DFT results

* TiTaSiGe [Pmmm]: PBEsol (remark: doubtful: it includes the strain energy of another functional's geometry) formation energy from the elements -0.40 eV per atom
* HfZrSnS6 [P3m1], +1.5% biaxial strain in the (0001) plane: PET-OMat-S+D3(BJ) (machine-learned potential) strain energy per atom 5.010 meV per atom, mean biaxial stress (tension positive) 2.332 GPa
* orthorhombic perovskite barium titanium oxide: rigid-ion Morse (force field) (remark: doubtful) volume per atom 12.8 Å3/atom; vs experimental value: volume 12.85 Å³/atom (diffraction)
* NbMoSi4 [Cmme]: PET-OMAD-S (machine-learned potential) (remark: without LO-TO splitting) maximum zone-center phonon frequency (no LO-TO splitting) 381 1/cm